| Formula | Symmetry | System | experimental value | Functional | Remark | Average volume per atom [Å³/atom] |
|---|---|---|---|---|---|---|
| zincblende mercury(II) selenide | F4̄3m | +2% (110) biaxial strain | unstrained HgSe (F-43m): volume 28.07 Å³/atom (diffraction) | Stillinger-Weber (force field) | - | 28.7 |
| Mg₂Y₆Ga₃Si | I4mm | -2.4% (001) biaxial strain | - | HSE06 hybrid DFT | - | 23.5 |
| half-Heusler ScRhTe | - | - | - | PET-OMAD-S (machine-learned potential) | - | 20.2 |
| MoPt₃Cu₂ | P4/mmm | - | - | HSE06 hybrid DFT | - | 14.0 |
| TiAuAg₂ | I4/mmm | - | - | HSE06 hybrid DFT | doubtful: it relaxed to a cell whose proportions differ from the given one's by over 8% | 17.7 |
| yttrium monocarbide | R3̄m | - | - | HSE06 hybrid DFT | - | 16.4 |
| AgTlSe₂ | R3̄m | +1.2% (112̄0) biaxial strain | unstrained AgTlSe2 (P-31m): volume 28.01 Å³/atom (diffraction) | HSE06 hybrid DFT | - | 23.5 |
| Mn2As | P4/nmm | +2% uniaxial strain along [100] | unstrained Mn2As (P4/nmm): volume 14.86 Å³/atom (diffraction) | DFT (PBEsol) | - | 13.1 |
| YRuAl | P6̄2m | - | - | WC | - | 18.5 |
| CrTiSiC₃ | P3m1 | - | - | DFT (PBEsol) | - | 11.3 |
| strontium monotelluride | P6₃/mmc | uniaxial strain ε = -1.2% along [112̄0] | - | r2SCAN meta-GGA | - | 38.0 |
| Cs2HgBr | Cmcm | - | - | r2SCAN+SOC | - | 50.4 |
| Rh2PdZn3 | P4/mmm | -0.5% biaxial strain in the (100) plane | - | HSE06 hybrid DFT | - | 13.6 |
| Zn₅S₂SeTe₂ | I4̄m2 | - | - | PET-OMat-S+D3(BJ) (machine-learned potential) | - | 23.4 |
| CdSnZn₂Te₄ | I4̄ | - | - | HSE12+SOC | - | 34.3 |
| CaZn2WO6 | R3 | - | - | HSE06 hybrid DFT | - | 12.0 |
| Au₂GeSiS₄ | Fmm2 | - | - | DFT (PBEsol) | - | 20.3 |
| BaIrSiO₆ | P312 | uniaxial strain ε = +2% along [112̄0] | - | HSE06 hybrid DFT | - | 13.8 |
| InHI | Immm | - | - | r2SCAN meta-GGA | doubtful: it relaxed to a cell whose proportions differ from the given one's by over 8% | 33.9 |
| ScHf₄Ti | Amm2 | -1.2% (100) biaxial strain | - | r2SCAN meta-GGA | - | 21.4 |
| Zr2MoCu | Fm-3m | - | - | DFT (PBEsol) | - | 17.4 |
| In3Pt2 | C2/m | - | - | MACE-MPA-0 (machine-learned potential) | - | 20.7 |
| MgScZr | P4/nmm | - | - | MACE-MPA-0 (machine-learned potential) | - | 23.4 |
| In₂SnTeO₈ | Cmmm | - | - | DFT (PBEsol) | - | 12.5 |
| TeBr₃ | Cm | under 1 GPa | - | SCAN+rVV10 | - | 31.7 |
| Sr4B2O6BrCl | P3m1 | - | - | MACE-MPA-0+D3(BJ) (machine-learned potential) | - | 17.5 |
| SrBi₂HfO₆ | R3 | under 4 GPa | - | r2SCAN meta-GGA | - | 15.0 |
| In2PbI6 | R3 | - | - | vdW-DF-C09 | - | 38.0 |
| α-Bi₂SeO₅ | - | -0.8% (100) biaxial strain | unstrained Bi2SeO5 (Aem2): volume 15.91 Å³/atom (293 K, diffraction) | rVV10 | - | 16.3 |
| ordered Cd₀.₂₅Hg₀.₇₅Te | I4̄2m | under 2 GPa | - | Stillinger-Weber (force field) | - | 32.3 |
| Ag₅Pd | R32 | - | - | r2SCAN+D3(BJ) | - | 16.4 |
| InGaSbAs | P4/nmm | - | - | r2SCAN meta-GGA | - | 23.9 |